Computed values

| Crystal | Symmetry | Method | V/N [A^3/atom] | measured |
|---|---|---|---|---|
| AcCoO3 | C2/c | r2SCAN+U | 12.4 | - |
| 3R-CuLaO2 | - | r2SCAN+U+rVV10 | 18.0 | volume 18.10 Å³/atom (diffraction) |
| Ba2Mn2O11Sm2TiZn | P1 | r2SCANh | 12.6 | - |
| Zr2SnSe6 | P-31m | r2SCAN+rVV10 | 26.2 | - |
| La2NiO5 (lanthanum nickel oxide) | Pc | r2SCAN+U | 12.8 | - |
| intermetallic LiHgBi | F-43m | r2SCAN+rVV10 | 26.7 | - |
| Fe2AlSb (iron aluminum antimonide) | P4mm | r2SCAN+rVV10 | 15.9 | - |
| intermetallic ZrW | R-3m | r2SCAN meta-GGA | 19.5 | - |
| NSbSc2Se3 | P-3m1 | r2SCAN+rVV10 | 21.6 | - |
| Al2TaO5 (aluminum tantalum oxide) | P-1 | r2SCAN meta-GGA | 10.8 | - |
| intermetallic LaMn2SnBi5 | R3m | r2SCAN+rVV10 | 29.4 | - |
| CuBS2 | Pna21 | r2SCAN meta-GGA | 14.1 | - |
| BiRuO4 (bismuth ruthenium oxide) | C2/c | HSEsol | 12.0 | - |
| MgVO2 (magnesium vanadium oxide) | R-3m | r2SCAN+U | 9.7 | - |
| intermetallic Tm11Os4 | Fm-3m | r2SCAN+rVV10 | 22.8 | - |
| gray As | R-3m | DFT-LDA | 20.4 | volume 21.52 Å³/atom (299 K, diffraction) |
| Mn2IrGa | I-4m2 | r2SCAN meta-GGA | 13.9 | - |
| intermetallic CrAg | P4/nmm | r2SCAN meta-GGA | 15.3 | - |
| GeO7W2 | P-1 | r2SCAN+U+rVV10 | 10.8 | - |
| FeIn2Te4 (iron indium telluride) | Cm | r2SCAN+rVV10 | 33.5 | - |
| CrRu3Ga2 | P-3m1 | r2SCAN meta-GGA | 13.5 | - |
| Ga2SnO3 (gallium tin oxide) | P2_1 | r2SCAN+rVV10 | 13.3 | - |
| Mn3AlAs3 (manganese aluminum arsenide) | P4_2/mnm | r2SCAN+rVV10 | 20.7 | - |
| intermetallic BaTi4Cu2 | P4/nmm | r2SCAN meta-GGA | 22.1 | - |
| Ba5Ru2O10 (barium ruthenium oxide) | P6_3/mmc | r2SCAN meta-GGA | 16.2 | volume 16.32 Å³/atom (293 K, diffraction) |
| Cu2FPSe4 | P-42m | r2SCAN+rVV10 | 20.7 | - |
| AlHf2O3 (aluminum hafnium oxide) | Pmma | r2SCAN meta-GGA | 14.9 | - |
| B3N5Sc2 | P2_1 | r2SCAN meta-GGA | 9.8 | - |
| WIr3Si4 | P21/m | r2SCAN meta-GGA | 14.4 | - |
| Cd3Be2O5 (cadmium beryllium oxide) | P-42_1m | r2SCAN meta-GGA | 10.7 | - |
| Cd4O9Sb2 | P-3c1 | r2SCAN meta-GGA | 13.1 | - |
| intermetallic Y2Cu5Bi | Cmcm | r2SCAN meta-GGA | 18.7 | - |